Calculated properties

tetragonal AgIn₂BiSe₂ (I4̄m2); r2SCAN+SOC; V/N: 31.5 Å^3/atom
tetragonal Pd₈Al (I4/mmm), at 6 gigapascals; PBEsol; V/N: 14.0 Å^3/atom
tetragonal Ti₂CoZn (P4/mmm); PBEsol; V/N: 13.8 Å^3/atom
cubic MgTaRuCu (F4̄3m); PBEsol; V/N: 14.8 Å^3/atom
rhombohedral Hf₂GaN (R3̄m), -0.5% uniaxial deformation along [112̄0]; PET-OMat-S (machine-learned potential); V/N: 15.6 Å^3/atom
monoclinic LaBiO₄ (C2/c), -1% uniaxial deformation along [010]; r²SCAN; V/N: 14.8 Å^3/atom
Ir6CdAl5 (Cmmm); PBEsol; V/N: 13.9 Å^3/atom
Ni2AgIn4 (R-3m); HSE06; V/N: 20.0 Å^3/atom
trigonal Sc₂Ti₃N₄ (P3̄m1), ε_biax = +1% in the (0001) plane; optPBE-vdW; V/N: 11.6 Å^3/atom
Sr2Y2O2S3 (C2/m); PBEsol; V/N: 21.8 Å^3/atom
rhombohedral Ti₃MoCo₄ (R3̄m); MACE-MPA-0 (machine-learned potential); V/N: 13.2 Å^3/atom
tetragonal LaNi₂C₄ (I4₁/amd); r²SCAN; V/N: 11.3 Å^3/atom
hexagonal Zn₃S₂Se (P6₃mc); SevenNet-l3i5 (machine-learned potential); V/N: 21.4 Å^3/atom
cubic Li₄HF₃ (Pm3̄m), +0.75% uniaxial deformation along [111]; HSE06; V/N: 8.1 Å^3/atom
rhombohedral Pb₅Sn₂Se₂Te₅ (R3m), at 3 gigapascals; r²SCAN; V/N: 30.7 Å^3/atom
brownmillerite Sr₂Fe₂O₅ (Pbcm), +1.6% uniaxial deformation along [010]; SevenNet-0 (machine-learned potential); V/N: 14.2 Å^3/atom; vs measured: unstrained Sr2Fe2O5 (Ima2): volume 13.57 Å³/atom (diffraction)